Calculated properties

At the PBE+D3(BJ) level, rhombohedral AlBiO₃ (space group R3c) shows a computed Eg^dir of 2.976 eV.

According to HSE06@PBE, orthorhombic PbSSeSn (space group Amm2) (-3% uniaxial strain along [100], other dimensions held) has a computed Eg^dir of 1.015 eV.

At the HSE06+D3(BJ) level, cuprite red copper oxide (+1.5% biaxial strain in the (001) plane) shows a computed Eg^dir of 1.967 eV. In the lab, unstrained Cu2O (Pn-3m) shows a band gap of 2.17 eV.

According to hybrid DFT (HSE06), Y2ScAlO6 (space group P4/mmm) has a computed Eg^dir of 4.058 eV.

At the GW (G₀W₀@PBE) level, trigonal AlBaHSi (space group P3m1) (+3% biaxial strain in the (10-10) plane, other dimensions held) (remark: doubtful: the step to a band edge, which was taken from another method's bands, may not hold here) shows a computed Eg^dir of 1.312 eV.

At the DFT (PBEsol) level, tetragonal barium zirconium hafnium oxide (Ba₃ZrHf₂O₉) (space group P4/mmm) (on the lattice of Ba3ZrTi2O9) shows a computed Eg^dir of 3.475 eV.

At the GW (G₀W₀@PBE) level, CdMgF4 (space group Cmmm) shows a computed Eg^dir of 7.835 eV.

According to DFT (r2SCAN), rhombohedral COSc₂ (space group R-3m) (+1.6% biaxial strain in the (0001) plane, other dimensions held) (remark: doubtful: the gap is so narrow that the bands may be crossed or inverted) has a computed Eg^dir of 0.624 eV.

According to DFT (PBEsol), rhombohedral BrILiRb (space group R3m) has a computed Eg^dir of 3.465 eV.

At the HSEsol level, rhombohedral indium gallium oxide (In₃GaO₆) (space group R3) (+2.4% biaxial strain in the (0001) plane) shows a computed Eg^dir of 2.454 eV.

According to PBE0, GeCO4 (space group F-43m) has a computed Eg^dir of 5.732 eV.

According to hybrid DFT (HSE06), NaNbO3 (space group R3m) has a computed Eg^dir of 4.758 eV. As measured, NaNbO3 (Pbcm) has a smallest direct gap of 4.45 eV (295 K, spectroscopic ellipsometry).

According to r2SCANh, trigonal SeSiSr₃ (space group P3m1) has a computed Eg^dir of 1.336 eV.

According to DFT (r2SCAN), a 2D sheet of Ga₆SSe₂Te₃ (+6% uniaxial strain along a shortest lattice vector) has a computed Eg^dir of 1.308 eV.

At the HSE06@PBE level, B2AsSb (space group P-4m2) shows a computed Eg^dir of 1.463 eV.

According to HSE06@PBE, monoclinic magnesium tin zinc oxide (MgSnZn₂O₄) (space group Cm) (+4.5% uniaxial strain along [001]) has a computed Eg^dir of 2.852 eV.

At the GFN1-xTB (tight binding) level, a 2D sheet of MoSSe shows a computed Eg^dir of 1.371 eV.

According to PBEsol+U, orthorhombic MgSeTeZn (space group Pmm2) (+1.5% biaxial strain in the (001) plane, other dimensions held) has a computed Eg^dir of 1.245 eV.

According to r2SCANh, LuSc3Ga2Al2O12 (space group R3) (+2.4% uniaxial strain along [0001]) has a computed Eg^dir of 5.771 eV.

At the PBE0 level, In6PAs5 (space group P3m1) shows a computed Eg^dir of 1.208 eV.

At the GW (G₀W₀@PBEsol) level, tetragonal aluminum orthoniobate (space group P-4m2) shows a computed Eg^dir of 3.620 eV.

According to vdW-DF-C09, Mo4SeTe7 (space group Pm) (-2.4% biaxial strain in the (001) plane) has a computed Eg^dir of 0.721 eV.

According to GLLB-SC, GaAl3AsSb3 (space group Cm) (-1% biaxial strain in the (100) plane) has a computed Eg^dir of 1.142 eV.

According to DFT (PBE), trigonal lithium aluminum disulfide (space group P3m1) has a computed Eg^dir of 1.514 eV.

According to r2SCAN+rVV10, Cs2TiF6 (space group P-3m1) (-1.5% biaxial strain in the (0001) plane) has a computed Eg^dir of 5.503 eV.

According to HSE06@PBE, B2NP (space group Cmm2) has a computed Eg^dir of 1.800 eV.

According to B3PW91, trigonal cadmium mercury sulfide (CdHgS₂) (space group P3m1) has a computed Eg^dir of 1.366 eV.

According to GW (G₀W₀@PBE), rhombohedral Cd₂SeTe (space group R3m) has a computed Eg^dir of 0.859 eV.

According to PBE0@PBE, rhombohedral magnesium platinum oxide (Mg₂Pt₃O₈) (space group R-3m) has a computed Eg^dir of 4.203 eV.

According to r2SCAN+D3(BJ), rhombohedral CdGaO₈Sc₃Zn (space group R3m) (on the lattice of ZnCdGaAl3O8) has a computed Eg^dir of 4.235 eV.

According to PBE0, hexagonal FH₄P (space group P6₃mc) has a computed Eg^dir of 7.070 eV.

At the optB88-vdW level, rhombohedral BiGe₂SbSe₅ (space group R3m) shows a computed Eg^dir of 0.294 eV.